We ran DFT-PBEsol on SbFeO$_3$ [R3c] (under +2.25% shear between [11$\bar{2}$0] and [0001]) and found that its net moment is 0.0 μB/atom.
When silver diphosphide [P2$_1$/c] is calculated with HSE06@PBE, the calculated smallest direct gap is 1.342 eV.
We ran rVV10 on Sn$_5$Cu$_3$O$_8$ [P4mm] and found that its volume is 17 Å³/atom.
We ran GFN1-xTB (tight binding) on Ga$_2$AlAs$_3$ [Imm2] (uniaxially strained by +3% along [010], zero transverse strain) and found that its lowest optical phonon at the zone centre (negative if imaginary) is 63.32 cm⁻¹.
When Mn2STe [Cm] is calculated with DFT-r2SCAN, the net moment is 0.0 μB/atom.
When Ga$_3$AlN$_4$ [Pm] (at p = 16 GPa) is calculated with DFT-r2SCAN, the mean electron mass is 0.25 m_e.
We ran DFT-r2SCAN on α-tellurium(IV) oxide [P4$_1$2$_1$2] (uniaxial strain ∥ [110]: -3.6%) and found that its calculated smallest direct gap is 3.411 eV. In the lab, unstrained TeO2 (alpha-TeO2 (paratellurite), P41212) shows a smallest direct gap of 3.79 eV (powder, diffuse reflectance spectroscopy).
When In3Al2P5 [I-4m2] (+2% biaxial strain in the (001) plane, other dimensions held) is calculated with DFT-PBEsol, the calculated band gap is 1.1 eV. Measurements on In3Al2P5 (alloy, P63mc) find a band gap of 2.23 eV (nanostructure, 300 K, photoluminescence).
We ran GFN1-xTB (tight binding) on TiO2 [P3221] (+1.6% biaxial strain in the (0001) plane, other dimensions held) (remark: without LO-TO splitting) and found that its top optical phonon is 805 cm-1. Measurements on unstrained TiO2 (rutile, P42/mnm) find a highest zone-centre phonon of 826 cm⁻¹ (Raman).
When EuFe4Co5Ge4 [I4/mcm] is calculated with PBE+U, the largest spin moment on one atom is 6.720 μB.
We ran DFT-PBE on InSc$_2$AlN$_4$ [P2/m] (remark: without LO-TO splitting) and found that its top optical phonon is 661 cm-1.
When In$_2$GaAs$_2$Sb [Imm2] ((001) plane strained biaxially by -1.5%) is calculated with MACE-MPA-0 (machine-learned potential), the energy relative to the unstrained cell is 2.315 meV/atom and the mean in-plane stress, positive in tension is -0.836 GPa.
We ran GFN1-xTB (tight binding) on SnGe [P6$_3$mc] ((11$\bar{2}$0) in-plane biaxial strain of +2.4%, no out-of-plane cell relaxation) and found that its lowest optical phonon at the zone centre (negative if imaginary) is 36.78 cm⁻¹.
When CuPt-type InGaP$_2$ ((0001) plane strained biaxially by -0.75%) is calculated with DFT-PBE, the lowest optical phonon at the zone centre (negative if imaginary) is 64.11 cm⁻¹.
When SrTiPt$_2$Ga$_2$ [Imm2] is calculated with DFT-r2SCAN, the density of states within about 0.2 eV of the Fermi level is 0.669 states/eV per atom.
When GeSi$_2$O$_6$ [C222] (uniaxial strain ∥ [100]: -0.5%) is calculated with DFT-r2SCAN, the mean electron mass is 0.53 m_e.